Q: What does revTPSS give for Sc2GeHfO7 (Cm) (+2% (001) biaxial strain)?
A: The theoretical bandgap energy is 4.5 eV.

Task: estimate the r²SCAN result for MgCd2ZnS4 (Pmmm).
Answer: theoretical bandgap energy 0.7 eV

Task: estimate the GGA-PBE result for La4PbSb2 (I-42d) (+1.6% (001) biaxial strain).
Answer: theoretical bandgap energy 0.0 eV

Task: estimate the vdW-DF2 result for In5AlP2As4 (Pm) (-0.8% (001) biaxial strain).
Answer: theoretical bandgap energy 0.0 eV

Q: What does SCAN give for GePb2C2Sn (P3m1) (lattice parameters set to GeTa2C2Sn values)?
A: The theoretical bandgap energy is 0.0 eV.

When Mg2SiO4 (forsterite, Pnma) at ambient pressure is measured, the band gap is 8.8 eV (298 K, approximate value).
Task: estimate the HSE06@PBE result for Mg2SiO4 (Pbam) (at 7.5 GPa).
Answer: theoretical bandgap energy 6.9 eV

Q: What does r²SCAN give for TiTaRe2 (Pmmm) (+2% biaxial strain in the (010) plane)?
A: The theoretical bandgap energy is 0.0 eV.

In the lab, AlSb (F-43m) shows a band gap of 1.62 eV (300 K).
Task: estimate the HSE result for AlSb (F-43m).
Answer: theoretical bandgap energy 1.9 eV

Measurements on MgSnO3 (phase not stated) find an optical gap of 3.38 eV (film, direct allowed, spray-deposited from 1:1 Mg:Sn solution, annealed at 500 C, Tauc plot).
Task: estimate the PBE0@PBE result for MgSnO3 (magnesium metastannate) (R32) (lattice parameters set to CdSnO3 values).
Answer: theoretical bandgap energy 3.7 eV

As measured, unstrained GaAs (zincblende, F-43m) has a band gap of 1.42 eV (298 K).
Task: estimate the HSE06@PBE result for GaAs (gallium arsenide) (-1% (110) biaxial strain).
Answer: theoretical bandgap energy 1.3 eV

In experiments on unstrained CuGaTe2 (chalcopyrite, I-42d), the band gap is 1.23 eV.
Q: What does GGA-PBE give for chalcopyrite copper gallium telluride (uniaxially strained by +1.5% along [001])?
A: The theoretical bandgap energy is 0.2 eV.

When KI (Fm-3m) is measured, the band gap is 6.32 eV (from Wannier series limit, n=1 and 2 lines, optical exciton series).
Q: What does HSE06@PBE give for KI (Fm-3m)?
A: The theoretical bandgap energy is 4.9 eV.

In experiments on HfO2 (phase not stated), the band gap is 5.5 eV (bulk).
Q: What does PBE0@PBE give for cubic hafnium oxide?
A: The theoretical bandgap energy is 6.3 eV.

Q: What does revPBE give for RuFeTe2Se2 (P2/m) (remark: doubtful: so small a gap may close between the k-points)?
A: The theoretical bandgap energy is 0.0 eV.

Q: What does HSE06@PBE give for InPS2Te2 (C2) (-3% biaxial strain in the (001) plane)?
A: The theoretical bandgap energy is 0.9 eV.

Q: What does WC give for Y3LuO6 (R3)?
A: The theoretical bandgap energy is 4.4 eV.

Task: estimate the LDA result for Zr4As5P3 (Pm) ([010], [100] shear strain component = +1.5%).
Answer: theoretical bandgap energy 0.0 eV

As measured, Si0.5Ge0.5 (alloy, amorphous) has an optical gap of 1.43 eV (film, hydrogenated a-Si,Ge:H, about 50 at.% Ge, magnetron sputtered, Tauc plot).
Q: What does GGA-PBEsol give for SiGe (P3m1)?
A: The theoretical bandgap energy is 0.4 eV.

Task: estimate the LDA result for MgTaNbO6 (P42nm) (+2.25% (001) biaxial strain).
Answer: theoretical bandgap energy 2.4 eV

Experimentally, unstrained CdSiAs2 (I-42d) has a band gap of 1.55 eV.
Task: estimate the GGA-PBEsol result for CdSiAs2 (cadmium silicon arsenide) (I-42d) (lattice parameters set to ZnSiAs2 values).
Answer: theoretical bandgap energy 1.2 eV

Task: estimate the r²SCAN result for Ta5NbC6 (C2/m) (uniaxial ε_[100] = +1.6%, ε⊥ = 0).
Answer: theoretical bandgap energy 0.0 eV

In experiments on In0.75Ga0.25P (P63mc), the band gap is 1.6 eV (nanostructure, 10 K, photoluminescence assigned to band-to-band emission).
Q: What does PBE0@PBE give for In3GaP4 (P-43m)?
A: The theoretical bandgap energy is 2.3 eV.

In experiments on unstrained ScN (Fm-3m), the band gap is 0.9 eV.
Task: estimate the r2SCANh result for rock salt scandium nitride (+3.6% (001) biaxial strain).
Answer: theoretical bandgap energy 0.9 eV

Q: What does LDA give for K6Si2O7 (P21/c)?
A: The theoretical bandgap energy is 3.5 eV.

Task: estimate the GGA-PBEsol result for SnGeSi2O8 (Pm) (-1% biaxial strain in the (010) plane).
Answer: theoretical bandgap energy 2.1 eV

Task: estimate the LAK result for Sr2RuZrO6 (P4/mmm) (at a pressure of 8 GPa).
Answer: theoretical bandgap energy 0.0 eV

Task: estimate the GGA-PBEsol result for NbW3CrN5 (P3m1) (-0.5% (0001) biaxial strain).
Answer: theoretical bandgap energy 0.0 eV

Measurements on CuGaS1.5Se0.5 (alloy, I-42d) find a band gap of 2.29 eV (experimental value quoted from Samanta).
Task: estimate the HSEsol result for Cu2Ga2S3Se (P1) (C2 ordering, 50% unlike pairs).
Answer: theoretical bandgap energy 1.9 eV

Q: What does HSEsol give for Li5NCl2 (R-3m) (at 3 GPa)?
A: The theoretical bandgap energy is 3.0 eV.

Task: estimate the PBE0@PBE result for Mg3Cd3S4Se2 (Cm).
Answer: theoretical bandgap energy 2.1 eV

Task: estimate the GGA-PBEsol result for CoAg (P3m1) (moments aligned ferromagnetically).
Answer: theoretical bandgap energy 0.0 eV

Q: What does HSE give for a two-dimensional (2D) nanosheet of Ge2S3Se (lattice parameters set to Sn2S3Se values)?
A: The theoretical bandgap energy is 1.2 eV.